Calculated properties

Formula; Space group; System; Method; Volume [Å³ per atom]; lab value
AgAuZnGeSe4; I-4; -; r²SCAN; 24.6; -
Ga2Ag2S3Te; C2, monoclinic; +0.75% biaxial strain in the (010) plane; AM05; 23.2; -
anti-CdI2-type dititanium oxide; -; +2% uniaxial strain along [1-100]; OFR2; 12.1; -
AgCdHgGaTe4; I-4; -; GGA-PBEsol; 32.0; -
GaHfCa; P4/nmm, tetragonal; -; HSE; 25.8; -
InAl2PAs2; I-4m2; -1% uniaxial strain along [110]; GGA-PBEsol; 23.6; -
Rh2MgCaO2; Fmmm, orthorhombic; -; GGA-PBEsol; 14.1; -
GeC (germanium carbide); P42/mnm, tetragonal; -; PET-OMat-S (machine-learned potential); 12.8; -
MgSn3O4; I4mm; -; rVV10; 18.2; -
Na2RbBN2; I4/mmm, tetragonal; -; rev-vdW-DF2; 15.8; -
InCl; Cmcm; +1.5% biaxial strain in the (001) plane; GGA-PBEsol; 27.9; unstrained InCl (P213): volume 29.56 Å³/atom (diffraction)
W2AlCuO8; C2/c, monoclinic; -; GGA-PBEsol; 10.4; -
Ti3CoIr2Al6; Cmmm; -; PET-OMat-S (machine-learned potential); 14.8; -
In2RhLi; Fm-3m, cubic; -; WC; 16.7; -
Zn5HgTe6; P3m1, trigonal; -; WC; 28.9; -
Ir2CoScB2; Cccm, orthorhombic; -2% biaxial strain in the (010) plane; GGA-PBEsol; 11.6; -